DFT results

With HSE06, we obtain for a selenium dopant on a tellurium site in a sheet of tungsten telluride (1 in every 24 substituted) a calculated maximum gap around the Fermi energy of 1.748 eV and a calculated HOMO-LUMO energy gap ΔE_HL of 1.748 eV. Calculations on SnGaScMgN4 (Pm) (+3.6% biaxial strain in the (100) plane, indexed on the ordered cell) with HSE06 yield a calculated maximum gap around the Fermi energy of 2.118 eV and a calculated HOMO-LUMO energy gap ΔE_HL of 2.118 eV. As measured, undoped LaCuOS (P4/nmm) has a band gap of 3.1 eV (298 K). Calculations on Cl substituting for S in LaCuOS (P4/nmm) (1 in 8) with PBE+U yield a calculated maximum gap around the Fermi energy of 1.530 eV and a calculated HOMO-LUMO energy gap ΔE_HL of 0.000 eV. Calculations on Cl substituting for O (next to 2 Ge and 1 Si) in SnGe2SiO8 (C2/m) (12.5% Cl) with r2SCAN yield a calculated maximum gap around the Fermi energy of 1.197 eV and a calculated HOMO-LUMO energy gap ΔE_HL of 0.000 eV. Calculations on the neutral sulfur vacancy in ZnMgSSe (P3m1) (calculated in a cell of 36 atoms) with PBE+D3(BJ) yield a calculated maximum gap around the Fermi energy of 1.543 eV and a calculated HOMO-LUMO energy gap ΔE_HL of 1.543 eV. Calculations on an aluminum dopant on a silicon site in ScYSi2O7 (C2) (1 in every 6 substituted) with HSEsol yield a calculated maximum gap around the Fermi energy of 4.935 eV, a calculated HOMO-LUMO energy gap ΔE_HL of 1.568 eV, a net spin magnetic moment per cell of 1 μ_B and a maximum site-projected spin moment of 0.624 μ_B. In the lab, MoS1.5Se0.5 (alloy, P63/mmc) shows an optical gap of 1.79 eV (1 layer, photoluminescence). With HSE06@PBE, we obtain for a neutral native sulfur interstitial in ordered MoS1.5Se0.5 (P3m1) (calculated in a cell of 24 atoms) (remark: doubtful: the cells may differ in a second way, such as a distortion that only some of them made, so their differences needn't come from the stated change) a calculated maximum gap around the Fermi energy of 0.889 eV and a calculated HOMO-LUMO energy gap ΔE_HL of 0.889 eV. Experimentally, undoped BiSCl (Pnma) has a band gap of 1.9 eV (powder). With HSE06@PBE, we obtain for neutral sulfur on the chlorine site in demicheleite-(Cl) (bismuth sulfide chloride) (calculated in a cell of 24 atoms) a calculated maximum gap around the Fermi energy of 1.300 eV, a calculated HOMO-LUMO energy gap ΔE_HL of 0.867 eV, a net spin magnetic moment per cell of 1 μ_B and a maximum site-projected spin moment of 0.361 μ_B. Experiment gives In0.5Ga0.5N (alloy, wurtzite, P63mc) a band gap of 1.75 eV (film, 295 K, optical absorption). With HSE06, we obtain for a neutral Ga vacancy (site 2 of 2) in InGaN2 (P3m1) (32-atom cell) (remark: doubtful) a calculated maximum gap around the Fermi energy of 0.921 eV. Calculations on a barium dopant on a rubidium site in cubic perovskite rubidium cadmium trifluoride (1 in every 8 substituted) with r2SCAN+rVV10 yield a calculated maximum gap around the Fermi energy of 3.782 eV and a calculated HOMO-LUMO energy gap ΔE_HL of 0.000 eV. Calculations on PtHfSi (F-43m) with PBEsol yield a calculated maximum gap around the Fermi energy of 1.233 eV and a calculated HOMO-LUMO energy gap ΔE_HL of 1.233 eV. Measurements on WSSe (P3m1) find an optical gap of 1.89 eV (film, 1 layer, 4 K, reflectance contrast and photoluminescence). Calculations on the neutral sulfur vacancy in WSSe (P-3m1) (calculated in a cell of 24 atoms) with HSE06 yield a calculated maximum gap around the Fermi energy of 0.907 eV and a calculated HOMO-LUMO energy gap ΔE_HL of 0.907 eV. When undoped InGaO3 (β-Ga2O3 type, C2/m) is measured, the band gap is 3.3 eV (approximate). Calculations on Cl substituting for O in InGaO3 (R-3) (1 in 24) with PBEsol yield a calculated maximum gap around the Fermi energy of 1.020 eV and a calculated HOMO-LUMO energy gap ΔE_HL of 0.000 eV. With HSEsol, we obtain for a neutral P vacancy (site 1 of 3) in Al4P3As (R3m) (32-atom cell) a calculated maximum gap around the Fermi energy of 0.557 eV and a calculated HOMO-LUMO energy gap ΔE_HL of 0.000 eV. With PBE, we obtain for an aluminum dopant on a tin site (next to 5 S and 1 Se) in ordered SnS1.5Se0.5 (Ima2) (1 in every 8 substituted) a calculated maximum gap around the Fermi energy of 0.576 eV and a calculated HOMO-LUMO energy gap ΔE_HL of 0.000 eV. With PBEsol, we obtain for a germanium dopant on a tin site in cubic Sn2K2O3 (1 in every 8 substituted) (remark: doubtful) a calculated maximum gap around the Fermi energy of 1.023 eV. In experiments on undoped SiC (8H, P63mc), the band gap is 2.86 eV (indirect, exciton gap). With GFN1-xTB (tight binding), we obtain for an aluminum dopant on a silicon site (site 1 of 4) in 8H-silicon carbide (with 4.17% aluminum) a calculated maximum gap around the Fermi energy of 1.919 eV and a calculated HOMO-LUMO energy gap ΔE_HL of 0.000 eV. Calculations on a neutral O interstitial in GeSi3O8 (Cmmm) (24-atom cell) with HSE06@PBE yield a calculated maximum gap around the Fermi energy of 5.967 eV and a calculated HOMO-LUMO energy gap ΔE_HL of 5.967 eV. With HSE06, we obtain for an arsenic dopant on a tellurium site (next to 3 Sb) in a sheet of BiSbSTe2 (with 12.5% arsenic) (remark: doubtful: the cells may be in different spin or electronic states, so their differences needn't come from the stated change) a calculated maximum gap around the Fermi energy of 1.079 eV. With LDA, we obtain for the neutral molybdenum vacancy in 3R-molybdenum(IV) sulfide (R3m) (36-atom simulation cell, -1% equibiaxial strain parallel to (0001)) a calculated maximum gap around the Fermi energy of 0.591 eV and a calculated HOMO-LUMO energy gap ΔE_HL of 0.000 eV. Calculations on the neutral silicon vacancy (4-fold site) in Ge2SiN4 (R3m) (calculated in a cell of 28 atoms) with LDA yield a calculated maximum gap around the Fermi energy of 2.064 eV and a calculated HOMO-LUMO energy gap ΔE_HL of 0.000 eV. With PBEsol, we obtain for a neutral native germanium interstitial in ordered Sn0.1Si0.4Ge0.5 (Cm) (calculated in a cell of 30 atoms) a calculated maximum gap around the Fermi energy of 0.218 eV and a calculated HOMO-LUMO energy gap ΔE_HL of 0.218 eV. In experiments on BN (F-43m), the band gap is 6.0 eV (cubic). With non-SCC DFTB (tight binding), we obtain for BN (F-43m) a calculated maximum gap around the Fermi energy of 8.966 eV and a calculated HOMO-LUMO energy gap ΔE_HL of 8.966 eV. Experimentally, In0.5Al0.5P (alloy, F-43m) has a smallest direct gap of 2.61 eV (film, 6e+17 carriers per cm³, p-type cladding layer in laser structure, photoreflectance). With PBE, we obtain for a zinc dopant on an aluminum site (site 1 of 3) in ordered In0.5Al0.5P (P3m1) (with 11.1% zinc) a calculated maximum gap around the Fermi energy of 1.284 eV and a calculated HOMO-LUMO energy gap ΔE_HL of 0.000 eV.